Simulation summary

Task: estimate the MACE-MPA-0 (machine-learned potential) result for trigonal Hf2ZrTaN4 in P3m1.
Answer: V/N 11.5 A^3/atom

Measurements on Cu3P (P63cm) find a volume of 12.61 Å³/atom (diffraction).
Task: estimate the DFT-LDA result for hexagonal Cu3P in P6_322.
Answer: V/N 13.2 A^3/atom

Q: What does HSE06 hybrid DFT give for antiperovskite La3InO in Pm-3m (at 1.5 GPa)?
A: The V/N is 25.7 A^3/atom.

Q: What does SevenNet-0 (machine-learned potential) give for tetragonal ScMnRh2 in P4/mmm?
A: The V/N is 15.6 A^3/atom.

Q: What does r²SCAN+D3(BJ)+SOC give for trigonal LiZnBiF6 in P3?
A: The V/N is 11.4 A^3/atom.

Task: estimate the r²SCAN+rVV10 result for tetragonal HfPtPdAg in I-4m2.
Answer: V/N 16.3 A^3/atom

Task: estimate the WC result for tetragonal HfWGeSi3 in P4mm.
Answer: V/N 15.0 A^3/atom

Task: estimate the r2SCAN meta-GGA result for rhombohedral Mg2Zn3SSe4 in R3m (-1.6% biaxial strain in the (10-10) plane).
Answer: V/N 23.0 A^3/atom

Experimentally, AuCd (Pm-3m) has a volume of 18.30 Å³/atom (diffraction).
Q: What does SCAN+rVV10 give for rhombohedral AuCd in R-3m?
A: The V/N is 18.3 A^3/atom.

Q: What does rVV10 give for trigonal Hf3Se4Te2 in P3m1?
A: The V/N is 27.6 A^3/atom.

Q: What does GGA-PBEsol give for triclinic BeCd3HgTe5 in P1?
A: The V/N is 31.3 A^3/atom.

Task: estimate the rVV10 result for orthorhombic CSe2 in Cmce (at 1.5 GPa).
Answer: V/N 25.0 A^3/atom

Q: What does r2SCAN meta-GGA give for monoclinic Cs5H3F2 in C2/m?
A: The V/N is 29.8 A^3/atom.

Measurements on BiSbO4 (C2/c) find a volume of 12.86 Å³/atom (293 K, diffraction).
Q: What does r2SCAN meta-GGA give for BiSbO4 in I41/a?
A: The V/N is 13.6 A^3/atom.

Task: estimate the PET-OMat-S (machine-learned potential) result for kesterite Ag2ZnSiS4 (+1.6% uniaxial strain along [110]).
Answer: V/N 21.4 A^3/atom

Task: estimate the EAM (force field) result for cubic ZrPtNi4 in F-43m (at 2.5 GPa).
Answer: V/N 12.5 A^3/atom

Task: estimate the r2SCAN meta-GGA result for tetragonal Cu4BP in P4/mmm.
Answer: V/N 11.9 A^3/atom

Q: What does SCAN+rVV10 give for Hf3ZrBi2P2 in P3m1?
A: The V/N is 20.9 A^3/atom.

Task: estimate the r2SCAN meta-GGA result for rhombohedral In6AlP4As3 in R3m.
Answer: V/N 26.1 A^3/atom

Task: estimate the r2SCAN meta-GGA result for tetragonal CuIn2AsSe2 in I-4m2.
Answer: V/N 25.9 A^3/atom

Task: estimate the rVV10 result for triclinic SnPb2O4 in P1.
Answer: V/N 18.4 A^3/atom

Q: What does r2SCAN meta-GGA give for tetragonal Ga5P3Sb2 in I-4m2?
A: The V/N is 23.4 A^3/atom.

Task: estimate the HSE06 hybrid DFT result for LiTiZnGa in Pmmm.
Answer: V/N 15.2 A^3/atom

Q: What does DFT-LDA give for orthorhombic KInS3 in Cmc2_1?
A: The V/N is 23.2 A^3/atom.